{"formula": "tetragonal La2ScTiO6", "sg": "No. 123", "xc": "MACE-MPA-0 (machine-learned potential)", "average volume per atom [Å³/atom]": 13}
{"formula": "orthorhombic BST50", "sg": "No. 25", "xc": "SevenNet-0 (machine-learned potential)", "average volume per atom [Å³/atom]": 13}
{"formula": "Na2Si2Se5", "sg": "Cmcm", "case": "-0.75% biaxial strain in the (100) plane", "xc": "DFT (PBEsol)", "longest Na–neighbour distance in the first coordination sphere [Å]": 3.129, "strain along the (100) plane normal [%]": 0.634}
{"formula": "monoclinic YSc4N5", "sg": "No. 12", "xc": "r2SCAN meta-GGA", "remark": "doubtful", "electron band mass [m0]": 0.23}
{"formula": "cubic Sr2TiSnO6", "sg": "No. 225", "case": "uniaxially strained by +1% along [110]", "xc": "DFT (PBEsol)", "average volume per atom [Å³/atom]": 13}
{"formula": "orthorhombic TiNbSi2", "sg": "No. 65", "xc": "LAK", "average volume per atom [Å³/atom]": 16}
{"formula": "Hf4Se3S5", "case": "sheet", "xc": "HSE06@PBE", "calculated band gap [eV]": 1.5}
{"formula": "tetragonal CdPb3SeTe3", "sg": "No. 123", "case": "fixed CdHg3SeTe3 cell", "xc": "DFT (PBEsol)", "mean nearest-neighbour (NN) spacing [Å]": 2.959, "avg. NN distance at the Pb site (6 neighbors) [Å]": 2.966}
{"formula": "tetragonal Pb2ZrSnO6", "sg": "No. 123", "xc": "revPBE", "electron band mass [m0]": 0.33}
{"formula": "rhombohedral In3ScO6", "sg": "No. 146", "xc": "DFT (PBE)", "formation energy [eV per atom]": -2.0}
{"formula": "monoclinic Sr2InTaO6", "sg": "No. 12", "measured": "volume = 13.61 Å³/atom (diffraction)", "xc": "SevenNet-0+D3(BJ) (machine-learned potential)", "average volume per atom [Å³/atom]": 14}
{"formula": "Mg2CdZnO4", "sg": "C2/m", "xc": "revPBE", "remark": "doubtful: it includes the strain energy of another functional's geometry", "formation energy [eV per atom]": -1.7}
{"formula": "Pb2HfZrO6", "sg": "P4/mmm", "xc": "DFT (PBEsol)", "formation energy [eV per atom]": -2.5}
{"formula": "hexagonal InGa3N4", "sg": "No. 186", "case": "shear strain of +2.25% between the [1-100] and [0001] directions", "xc": "DFT (PBEsol)", "lowest zone-center optical phonon frequency (negative if imaginary) [1/cm]": 101.0}
{"formula": "Ga2AlBN4", "sg": "Pm", "xc": "SevenNet-l3i5 (machine-learned potential)", "formation energy [eV per atom]": -0.7}
{"formula": "hexagonal zirconium nitride", "sg": "No. 194", "case": "+1.5% (0001) biaxial strain", "xc": "DFT (PBEsol)", "strain along the (0001) plane normal [%]": -0.649}
{"formula": "orthorhombic CdZnS2", "sg": "No. 46", "xc": "DFT (PBE)", "density ρ [g/cc]": 4.362, "mean nearest-neighbour (NN) spacing [Å]": 2.412, "a [Å]": 8.043, "lattice parameter b [Å]": 8.072, "lattice parameter c [Å]": 11.35}
{"formula": "orthorhombic In3P2Sb", "sg": "No. 44", "xc": "PET-OMat-S (machine-learned potential)", "VRH shear modulus G [GPa]": 26.48, "isotropic Young's modulus in the Voigt–Reuss–Hill (VRH) scheme [GPa]": 67.23, "VRH Poisson's ratio": 0.269, "H_V (empirical estimate) [GPa]": 3.999, "polycrystalline longitudinal sound velocity [km s⁻¹]": 4.114, "polycrystalline shear wave velocity [km s⁻¹]": 2.311}
{"formula": "trigonal Ga3InSb4", "sg": "No. 156", "xc": "r2SCAN meta-GGA", "bulk modulus [GPa]": 48}
{"formula": "AlB2-type HfB2", "sg": "P6/mmm", "xc": "DFT (PBEsol)", "electronic density of states near the Fermi level (within about 0.2 eV) [states/eV per atom]": 0.093}
{"formula": "monoclinic HfTiS4", "sg": "No. 7", "xc": "MACE-MPA-0 (machine-learned potential)", "average volume per atom [Å³/atom]": 19}
{"formula": "trigonal TaNb5N6", "sg": "No. 156", "xc": "r2SCAN meta-GGA", "a [Å]": 3.169, "lattice parameter c [Å]": 18.08, "density ρ [g/cc]": 7.706, "mean nearest-neighbour (NN) spacing [Å]": 1.973}
{"formula": "rhombohedral SrSc2TiO6", "sg": "No. 155", "xc": "AM05", "average volume per atom [Å³/atom]": 13}
{"formula": "fluorite-type strontium chloride", "sg": "No. 225", "case": "shear strain of +0.75% between the [110] and [001] directions", "measured": "unstrained SrCl2 (Fm-3m): band gap = 7.5 eV (Cl K and L2)", "xc": "HSE06@PBE", "calculated smallest direct gap [eV]": 6.814}